Computed values

Crystal, Symmetry, Case, Functional, Remark, Result, observed
TiNb2VN4, Pmm2, -, PET-OMAD-S (machine-learned potential), -, shear modulus (Hill average) 162.7 GPa; Young's modulus (Hill average) 411.4 GPa; Poisson's ratio (Hill average) 0.264; longitudinal speed of sound in a polycrystal 8.319 km/s; transverse speed of sound in a polycrystal 4.711 km/s; elastic Debye temperature 732.8 K, -
Sr2Sc2O5, C2/m, -, HISS, -, lowest optical phonon at the zone centre (negative if imaginary) 104.8 cm⁻¹, -
Zr6NiInGa, P-6, -, LDA, doubtful: it includes the strain energy of another functional's geometry, energy of mixing from Zr6NiIn2 and Zr6NiGa2 in the P-62m structure -0.542 meV/atom, -
TiCrSi3C5, P3m1, -, HSEsol, -, volume 10.9 Å³/atom, -
CaRhNi, Imma, -, HSE, -, theoretical band gap 0.00 eV, -
CaCu2SiTe4, I-42m, -, HSE, -, volume 29.8 Å³/atom, -
Pb6Se3S2, C2/m, -, r²SCAN, -, highest zone-centre vibration of the computed cell 194.8 cm⁻¹; energy of mixing from Pb6S5 and Pb6Se5 in the C2/m structure 7.074 meV/atom, -
BaScSe2, R-3m, -, PET-OMat-S (machine-learned potential), -, elastic constant C44 43.52 GPa; Poisson's ratio (Hill average) 0.271; longitudinal speed of sound in a polycrystal 4.216 km/s; transverse speed of sound in a polycrystal 2.364 km/s; elastic Debye temperature 260.2 K, -
NaLiAu2Pb2Te4, P2, -, PET-MAD-S 1.6 (machine-learned potential), -, shear modulus (Hill average) 7.86 GPa; Young's modulus (Hill average) 21.46 GPa; highest zone-centre vibration of the computed cell 200.3 cm⁻¹; Poisson's ratio (Hill average) 0.365; longitudinal speed of sound in a polycrystal 2.259 km/s; transverse speed of sound in a polycrystal 1.043 km/s, -
PdInSb, Fmmm, -, MACE-MPA-0 (machine-learned potential), -, formation energy -0.30 eV/atom, -
HfTiAl2, P4/mmm, strained +3% in shear between [001] and [110], GGA-PBEsol, -, lowest optical phonon at the zone centre (negative if imaginary) 207.5 cm⁻¹, -
TiRuNiAl, F-43m, on the lattice of TiFeNiAl, GGA-PBEsol, -, lowest optical phonon at the zone centre (negative if imaginary) 230.5 cm⁻¹, -
FeRhF6, R-3, -, GGA-PBEsol, -, volume 12.4 Å³/atom, -
InGa4As2Sb3, R3m, -, PET-OMat-S (machine-learned potential), -, elastic constant C44 25.04 GPa; Poisson's ratio (Hill average) 0.250; Vickers hardness (empirical estimate) 4.274 GPa; longitudinal speed of sound in a polycrystal 4.018 km/s; transverse speed of sound in a polycrystal 2.319 km/s; elastic Debye temperature 250.4 K, -
CaZnTeO5, C2/c, -, r²SCAN, doubtful, hole mass (harmonic mean over directions) 1.987 m_e, -
ferrous sulfide, P4/nmm, uniaxial strain ∥ [100]: +2%, r²SCAN+D3(BJ), -, theoretical band gap 0.00 eV, "unstrained FeS (hexagonal troilite, P-62c): band gap = 0.04 eV"
Ga2Sb2Te5Se, Cm, -, r²SCAN+D3(BJ), without LO-TO splitting, highest zone-center phonon 254 cm-1, -
Sr2ZrTiO6, Pm, -, r²SCAN+rVV10, -, formation energy -3.43 eV/atom, -
Fe2Co, P-3m1, -, LDA, -, density of states within about 0.2 eV of the Fermi level 0.601 states/eV per atom; spin polarisation near the Fermi level -21.15 %; largest spin moment on one atom 2.609 μB, -
nickel trialuminide, C2/m, uniaxial strain ∥ [100]: -1%, GGA-PBEsol, -, volume 13.9 Å³/atom, -
titanium diselenide, Pbcn, -, r²SCAN, -, lowest optical phonon at the zone centre (negative if imaginary) 66.72 cm⁻¹, -
manganese aluminum germanide, Pnma, -, GGA-PBEsol, -, theoretical band gap 0.32 eV, "MnAlGe (P4/nmm): band gap = 0 eV (metallic, no gap)"
ScGaN2, R3m, -, TM, doubtful: the cell isn't fully relaxed, theoretical band gap 2.10 eV, -
Ag2CdSnS4, Pm, "+4.5% [100] uniaxial strain, lateral dimensions fixed", HSE12s, -, theoretical smallest direct gap 0.576 eV, -